crystal, symmetry, system, method, result, expt.
Zn8SeTe7, "Pmm2, #25", -, DFT-r2SCAN, polycrystalline transverse sound velocity 2.145 km s⁻¹; Debye temperature derived from elastic moduli 235.0 K, -
arsenic monosulfide, "P63mc, #186", -, DFT-r2SCAN, density of states within about 0.2 eV of the Fermi energy 0.781 states/eV per atom; mean Fermi velocity ⟨vF⟩ 3.856 10⁵ m/s, -
Rb2SnClBr5, "I4mm, #107", -, vdW-DF, electron effective mass m* 0.38 m0, -
AuGaS2, "P42/m, #84", -, DFT-HSE06, c33 55.63 GPa; c44 4.40 GPa; Poisson's ratio (Hill) 0.238; longitudinal sound speed in the polycrystalline material 1.948 km s⁻¹; polycrystalline transverse sound velocity 1.142 km s⁻¹; Debye temperature derived from elastic moduli 119.2 K, -
MgGa2SnO6, P-3m1, -, MS2, electron effective mass m* 0.29 m0, -
Ba2AlGeP, "P21/m, #11", -, PET-OMat-S (machine-learned potential), polycrystalline shear modulus in the Voigt-Reuss-Hill approximation 12.70 GPa; isotropic Young's modulus in the Voigt–Reuss–Hill (VRH) scheme 32.99 GPa; Poisson's ratio (Hill) 0.298; longitudinal sound speed in the polycrystalline material 3.314 km s⁻¹; polycrystalline transverse sound velocity 1.777 km s⁻¹; Debye temperature derived from elastic moduli 183.3 K, -
Hf4GaS8, "F-43m, #216", -, DFT-r2SCAN, bulk modulus K 49 GPa, -
FeOI, P2/c, -, rVV10, bulk modulus K 42 GPa, -
Ba3SrPd4Te4, "C2, #5", -, revM11, calculated electronic band gap 5.1 eV, -
C6Cl2N4S2, "P21/c, #14", pressurized to 6 GPa, HSE06+D3, electron effective mass m* 1.19 m0, -
demicheleite-(Br) (BiSBr), Pnma, +1.2% biaxial strain in the (010) plane, rev-vdW-DF2, cell volume per atom 28 Å^3/atom, unstrained BiSBr (Pnma): volume 26.00 Å³/atom (diffraction)
Rh6PtCu, C2/m, -, DFT-r2SCAN, D_calc 13.28 g/cm3; mean NN distance 2.644 Å; a 8.481 Å; b-axis lattice constant 3.802 Å; c-axis length 7.593 Å; conventional unit-cell parameter β 116.5 deg, -